compound; space group; case; theory; volume [Å³ per atom]; experimental value
Sr₆IrO; P-31m; -; r2SCAN+rVV10; 39.5; -
ScAuGa; P-6m2; -; MACE-MPA-0 (machine-learned potential); 18.7; -
ScRh₄Ga₃; R-3m; -; vdW-DF3-opt1; 14.1; -
A15 Cr₃Ir; -; -; MACE-MPA-0 (machine-learned potential); 12.5; volume 12.71 Å³/atom (diffraction)
Ge₂Si; I4/mmm; starting from the I4/mmm structure; r2SCAN-L; 19.8; -
LaZn₅; F-43m; -; r2SCAN meta-GGA; 18.4; LaZn5 (P6/mmm): volume 18.36 Å³/atom (296 K, diffraction)
Sr₄TaNbN₂O₆; Amm2; -; HSE06 hybrid DFT; 14.7; -
antiperovskite La₃InO; Pm-3m; -; DFT (PBEsol); 25.1; -
MgZnSSe; Pm; (001) biaxial strain, ε = -1.6%; DFT-LDA; 21.3; -
Ba₅Sr₃Ca₂Zn₂; Imm2; -; PET-OMat-S (machine-learned potential); 47.9; -
LiSr₂CuO₄; P4/mmm; -; r2SCAN meta-GGA; 13.2; -
SrHfS3; I4/mcm; -; r2SCAN meta-GGA; 23.4; -
SrMoF₆; R-3; -; DFT (PBEsol); 20.5; -
ullmannite-type IrBiSe; -; -; SevenNet-l3i5 (machine-learned potential); 21.7; -
AgIn3P2Se2; P-4m2; -; SG4; 26.3; -
USn₃; P4/mmm; -; DFT-LDA; 22.9; USn3 (Pm-3m): volume 24.49 Å³/atom (diffraction)